Benchmark for TlSe-type TlInTe2 (I4/mcm)

Debye temperature: expt.: 148 K (TlSe type) | calculated: DFT-PBEsol 149.8 K; PET-OMAD-S (machine-learned potential) 137.1 K; PET-MAD-S 1.6 (machine-learned potential) 129.6 K
Lattice thermal conductivity at 300 K: expt.: 0.5 W/(m K) (thermal conductivity, TlSe type); 0.46 W/(m K) (thermal conductivity, 303 K, lattice part) | calculated: DFT-PBEsol 0.483 W/(m K)
Bulk modulus: expt.: 19.4 GPa (tetragonal TlSe-type (B37), powder, high-pressure synchrotron XRD) | calculated: PET-OMAD-S (machine-learned potential) 23.72 GPa; PET-MAD-S 1.6 (machine-learned potential) 20.89 GPa; DFT-PBEsol 26.67 GPa; HSE06+D3 29 GPa
Volume: expt.: 32.28 Å³/atom (diffraction) | calculated: PET-MAD-S 1.6 (machine-learned potential) 34.07 Å³/atom; DFT (LDA) 30.14 Å³/atom; HSE06+D3 30.7 Å³/atom; PET-OMat-S (machine-learned potential) 34.91 Å³/atom; CHGNet 0.3.0 (machine-learned potential) 36.01 Å³/atom; PET-OMAD-S (machine-learned potential) 31.54 Å³/atom; DFT (r2SCAN) 34.09 Å³/atom; DFT-PBEsol 31.48 Å³/atom
Lattice constant a: expt.: 8.48 Å (tetragonal TlSe-type (B37), powder, X-ray diffraction); 8.494 Å; 8.478 Å (diffraction) | calculated: DFT-PBEsol 8.404 Å; DFT (LDA) 8.26 Å
Lattice constant c: expt.: 7.181 Å | calculated: DFT-PBEsol 7.134 Å; DFT (LDA) 7.021 Å